Computed values

With DFT (PBEsol), we obtain for AgIn2Sn2 (I4mm) a formation enthalpy of 0.00 eV atom⁻¹.

With optB88-vdW, we obtain for BN (F-43m) (P = 4.5 GPa) an average volume per atom of 6.0 Å³/atom. In the lab, BN (F-43m) at ambient pressure shows a volume of 5.91 Å³/atom (diffraction).

With DFT (PBE), we obtain for InGaAs2 (Cm) (uniaxial [100] strain of -2.4%) a lattice parameter along the a axis of 21.44 Å, a b-axis lattice constant of 4.262 Å, a c lattice constant of 7.296 Å, a mass density of 5.265 g/cc, a ⟨dNN⟩ of 2.524 Å and a d_min(As–first shell) of 2.453 Å.

With r2SCAN meta-GGA, we obtain for Sc3InN4 (P21/m) an electron effective mass m* of 0.46 m_e.

Calculations on WTiV2O8 (P2/m) (uniaxial [001] strain of +3%) with DFT (PBE) yield a lattice parameter along the a axis of 4.610 Å, a b-axis lattice constant of 2.893 Å, a c lattice constant of 9.663 Å, a mass density of 5.947 g/cc, a ⟨dNN⟩ of 1.942 Å and a d_min(W–first shell) of 1.934 Å.

Calculations on YBa2Cu3O7 (Pmmm) with DFT (PBEsol) yield an electronic DOS in a window of about ±0.4 eV centered on the Fermi energy of 0.313 states/eV per atom.

Calculations on LaLuO3 (P3m1) (under biaxial strain of +1% in the (0001) plane) with HSE06@PBE yield a calculated smallest valence-to-conduction band gap at the same k-point of 6.245 eV. Experiment gives LaLuO3 (Pnma) an optical gap of 5.6 eV (at an unstated temperature, on a single crystal).

With DFT-LDA, we obtain for La2FeAlO6 (P4/mmm) (remark: doubtful: it includes the strain energy of another functional's geometry) a formation enthalpy of -3.25 eV atom⁻¹.

Calculations on NbWO5 (I4mm) with MACE-MPA-0 (machine-learned potential) yield a min. optical phonon freq. at Γ (imag. as negative) of -301.9 cm⁻¹.

With PET-OMat-S (machine-learned potential), we obtain for wurtzite BeSe (P63mc) an average volume per atom of 17.4 Å³/atom.

Calculations on Hf4CN3 (Cmmm) (+1.5% uniaxial strain along [010], other dimensions held) with DFT (PBE) yield an electronic DOS in a window of about ±0.2 eV centered on the Fermi energy of 0.238 states/eV per atom.

With DFT (PBE), we obtain for Pt2Si3 (P63/mmc) (under biaxial strain of +1.6% in the (0001) plane, other dimensions fixed) an electronic DOS in a window of about ±0.2 eV centered on the Fermi energy of 0.323 states/eV per atom, a ΔE vs. the undeformed cell of 9.204 meV per atom and an average in-plane normal stress (+ tensile, − compressive) of 5.445 GPa.

With vdW-DF-cx, we obtain for a 2D sheet of GeZrBi2Br2 (remark: doubtful: it includes the strain energy of another functional's geometry) a formation enthalpy of -0.38 eV atom⁻¹.

With PET-MAD-S 1.6 (machine-learned potential), we obtain for KClF2 (R-3m) a min. optical phonon freq. at Γ (imag. as negative) of 101.1 cm⁻¹.

With DFT (PBEsol), we obtain for Al2AsSb (P-4m2) (remark: without LO-TO splitting) an ω_max(Γ) of 355 cm⁻¹.

Calculations on AuSn2Sb2 (C2/c) with AM05 (remark: doubtful: it includes the strain energy of another functional's geometry) yield a formation enthalpy of -0.05 eV atom⁻¹.